Simulation summary

Crystal & Space group & System & expt. & Method & Remark & Result \\
\hline
NaSb & P4/mmm & on the lattice of NaPb & - & MACE-MPA-0 (machine-learned potential) & - & lowest zone-center optical phonon frequency (negative if imaginary) 85.78 cm^-1 \\
CsGeBrI$_{2}$ & P4/mmm & - & - & PET-MAD-S 1.6 (machine-learned potential) & - & volume per atom 39.2 A^3/atom \\
SnSi$_{3}$Ge$_{4}$ & Cm & +1.6% biaxial strain in the (001) plane & - & DFT (PBE) & - & distance from Si to its farthest first-shell neighbor 2.529 Å; perpendicular strain ε$_{⊥}$ along the (001) normal -0.678 % \\
hafnium zirconium nitride Hf$_{5}$ZrN$_{6}$ & P$\bar{6}$m2 & at 16 GPa & - & SevenNet-0 (machine-learned potential) & - & volume per atom 11.2 A^3/atom \\
titanium nitride TiN & - & - & volume = 9.51 Å³/atom (diffraction) & TPSS & - & volume per atom 9.6 A^3/atom \\
tin antimonide SnSb & P4/mmm & +0.75% uniaxial strain along [110] & - & r2SCAN meta-GGA & doubtful & average Fermi velocity 12.07 10⁵ m/s \\
Ti$_{3}$VC$_{2}$N$_{2}$ & Cm & -1.2% biaxial strain in the (001) plane & - & DFT (PBEsol) & - & calculated band gap 0.00 eV \\
WTiSi2 & Pmc21 & - & - & DFT (PBEsol) & - & ΔE$_{f}$ -0.45 eV atom⁻¹ \\